First-principles data

According to DFT-HSE06, Sn8GeSi (I-4) has an atomic volume of 32.1 Å3/atom.
At the SevenNet-l3i5+D3(BJ) (machine-learned potential) level, ZnSe (R3m) shows an atomic volume of 22.8 Å3/atom. Measurements on ZnSe (F-43m) find a volume of 22.76 Å³/atom (diffraction).
At the DFT-r2SCAN level, rhombohedral yttrium scandium aluminum nitride (Y₂Sc₂AlN₅) (R3m) (-2% [11̄00] uniaxial strain) shows an atomic volume of 11.9 Å3/atom.
According to vdW-DF-cx, tetragonal calcium iridium silicide (CaIrSi₃) (I4mm) has an atomic volume of 17.4 Å3/atom.
At the DFT (LDA) level, beta-cristobalite SiO2 (I-42d) (-0.8% biaxial strain in the (001) plane) shows an atomic volume of 14.5 Å3/atom. In the lab, unstrained SiO2 (P3221) shows a volume of 12.57 Å³/atom (diffraction).
According to DFT-HSE06, IrAg7 (Fm-3m) (+3% biaxial strain in the (001) plane) has an atomic volume of 17.2 Å3/atom.
According to mBEEF, quartz-type GeO₂ has an atomic volume of 14.1 Å3/atom. In the lab, GeO2 (P3121) shows a volume of 13.54 Å³/atom (298 K, diffraction).
At the rSCAN level, rock-salt GaN (Fm-3m) (-2% uniaxial strain along [001]) shows an atomic volume of 9.4 Å3/atom. In experiments on unstrained GaN (P63mc), the volume is 11.52 Å³/atom (diffraction).
According to DFT-r2SCAN, NiSi (C2/m) has an atomic volume of 12.4 Å3/atom. As measured, NiSi (Pnma) has a volume of 12.15 Å³/atom (diffraction).
According to OFR2, In2CS (I-42d) has an atomic volume of 20.6 Å3/atom.
According to optB86b-vdW, trigonal ZnSbAs (P3m1) has an atomic volume of 21.8 Å3/atom.
According to MACE-MPA-0 (machine-learned potential), rhombohedral Zn₃CaSeTe₃ (R3m) has an atomic volume of 31.4 Å3/atom.
According to DFT-r2SCAN, orthorhombic AlGa₃N₂As₂ (Pmm2) has an atomic volume of 16.2 Å3/atom.
At the HISS+SOC level, orthorhombic AlGa₆AsSb₆ (Imm2) (-0.5% [100] uniaxial strain) shows an atomic volume of 27.4 Å3/atom.
At the rSCAN level, zinc-blende BP shows an atomic volume of 11.6 Å3/atom. Experimentally, it has a volume of 11.68 Å³/atom (diffraction).
At the PET-OMAD-S (machine-learned potential) level, trigonal Cu₃NaSSe (P3m1) shows an atomic volume of 21.0 Å3/atom.
According to SCAN+rVV10, tetragonal ordered Mg₀.₈Zn₀.₂Se (I4̄m2) has an atomic volume of 25.2 Å3/atom.
According to DFT-HSE06, trigonal Ru-Cu-Al compound Ru₂CuAl₃ (P3m1) has an atomic volume of 14.0 Å3/atom.
According to r2SCAN+D4, tetragonal Cu₂SrBaS₂F₂ (P4mm) has an atomic volume of 17.7 Å3/atom.
At the OFR2 level, rhombohedral zinc cadmium oxide (ZnCd₅O₆) (R32) shows an atomic volume of 14.7 Å3/atom.
At the TPSS level, K2ZrRuO6 (Fm-3m) shows an atomic volume of 13.1 Å3/atom.
At the DFT-r2SCAN level, cubic ordered Hf₀.₅Ti₀.₅Ni₂ (F4̄3m) shows an atomic volume of 12.9 Å3/atom.
At the DFT-PBEsol level, hexagonal Be₂Na₂PAs (P6̄m2) shows an atomic volume of 17.7 Å3/atom.
At the rev-vdW-DF2 level, monoclinic LuYF₂Cl₄ (C2) shows an atomic volume of 19.8 Å3/atom.